crystal; symmetry; case; functional; remark; result; experimental value
GeScSbSe4; I-4m2; -1.2% uniaxial deformation along [001]; DFT (LDA); doubtful: the gap is so narrow that the bands may be crossed or inverted; calculated smallest direct gap 0.102 eV; -
ordered YIn0.5Ga0.5O3; P-6m2; at 8 GPa; DFT-PBEsol; -; change in volume -4.356 %; -
lead tin oxide PbSnO2; Cmc21; at 3 GPa; rVV10; -; calculated band gap 1.34 eV; -
VMnFe4 intermetallic; P-6m2; biaxially strained by +1.5% in the (0001) plane; DFT-PBEsol; doubtful; strain normal to the (0001) plane -0.820 %; -
MgZnSn4O10; Amm2; -; DFT-PBE; without LO-TO splitting; top optical phonon 706 cm-1; -
ordered NiPtGe0.5Si1.5; Pm; +1.6% uniaxial deformation along [010]; RPBE; -; volume 14.6 Å³/atom; -
ordered Ba0.5Sr0.5HfO3; P4/mmm; biaxially strained by -3% in the (110) plane; DFT-PBEsol; -; volume 13.5 Å³/atom; -
BiCl3 (bismuth chloride); Pm-3m; (001) biaxial strain, ε∥ = +2%, ε⊥ = 0; HSEsol; -; calculated smallest direct gap 1.633 eV; -
MgCd2O3; Cmc21; -; MACE-MPA-0 (machine-learned potential); -; volume 15.3 Å³/atom; -
PbSnO3 (lead metastannate); Pm-3m; with the lattice vectors of PbTiO3; DFT-PBE; -; "mean distance to the nearest neighbour 2.149 Å; mean distance from the Sn site to its 6 nearest neighbours 1.984 Å"; -
AlCu intermetallic; Pmmn; biaxially strained by +1.2% in the (010) plane; DFT-PBE; -; "density of states within about 0.2 eV of the Fermi level 0.269 states/eV per atom; mean Fermi velocity 8.389 10⁵ m/s; energy relative to the unstrained cell 2.041 meV/atom; mean in-plane stress, positive in tension 1.765 GPa"; -
ordered In0.5Ga0.5P0.5Sb0.25As0.25; P1; -; PET-MAD-S 1.6 (machine-learned potential); -; bulk modulus 60 GPa; -
RhCuAl4 intermetallic; P4/mmm; at 10 GPa; DFT-PBEsol; -; density of states within about 0.2 eV of the Fermi level 0.429 states/eV per atom; -
sodium niobium bismuth oxide Na2NbBiO6; R-3; -; DFT-r2SCAN; -; calculated smallest direct gap 1.828 eV; -
ordered Zn0.5Hg0.5Te; R3m; -; DFT-PBE; -; calculated band gap 0.00 eV; -
AuCu3-type YIn3; Pm-3m; -; PW91; doubtful; mean Fermi velocity 6.688 10⁵ m/s; -
A-type gadolinium oxide; -; (0001) biaxial strain, ε∥ = +2%, ε⊥ = 0; DFT-HSE06; -; net moment 2.80 μB/atom; -
CaZnTi2O6; P4/mmm; -; DFT-PBEsol; doubtful; hole mass (harmonic mean over directions) 1.394 m_e; -
scandium lead niobium oxide ScPb2NbO6; Pmm2; +0.8% uniaxial deformation along [010]; HSE03; doubtful: the step to a band edge, which was taken from another method's bands, may not hold here; calculated band gap 3.27 eV; unstrained ScPb2NbO6 (alloy, Pm-3m): band gap 3.2 eV (optical absorption edge)
lanthanum indium aluminum antimonide La2InAl2Sb; Imm2; biaxially strained by -1% in the (001) plane; DFT-PBE; -; "energy relative to the unstrained cell 1.755 meV/atom; mean in-plane stress, positive in tension -0.986 GPa"; -
bixbyite alumina; Ia-3; -; DFT-PBE; doubtful; hole mass (harmonic mean over directions) 3.006 m_e; -
lithium chromium sulfide LiCrS2; P-3m1; with the lattice vectors of LiTiS2; DFT-PBE; -; net moment 0.75 μB/atom; -
TlBiTeSe; C2/m; -; DFT-PBE; -; "density 7.733 g/cm³; mean distance to the nearest neighbour 3.115 Å; lattice constant a 15.86 Å; lattice constant b 4.442 Å; lattice constant c 7.649 Å; β of the conventional cell 98.85 °"; -
YVCoCu intermetallic; Amm2; -; DFT-PBE; -; calculated band gap 0.00 eV; -
GeTe; -; sheet; DFT-PBE; -; ionization energy 4.24 eV; -
Sc2NbO5; Cmc21; -; DFT-PBEsol; -; energy of formation -3.21 eV/atom; -
MoReS2Te2; P3m1; biaxially strained by -3% in the (0001) plane; PBE+D3(BJ); -; "density of states within about 0.2 eV of the Fermi level 0.368 states/eV per atom; mean in-plane stress, positive in tension -5.865 GPa"; -
Hf3NbSe8; -; sheet; DFT-r2SCAN; -; density of states within about 0.2 eV of the Fermi level 0.399 states/eV per atom; -
ordered SnS0.5Se0.5; -; atomically thin sheet; DFT-PBE; without LO-TO splitting; top optical phonon 265 cm-1; -
Be2RuPt intermetallic; P4/mmm; at 2 GPa; DFT-PBEsol; -; change in volume -0.818 %; -
ordered Hf0.25Zr0.75S2; P-43m; -; SevenNet-l3i5 (machine-learned potential); -; lowest optical phonon at the zone centre (negative if imaginary) -59.38 cm⁻¹; -
ordered W0.5Mo0.5Se2; -; atomically thin sheet, under an in-plane biaxial strain of +0.5%; PBE+SOC; -; hole mass (harmonic mean over directions) 0.463 m_e; -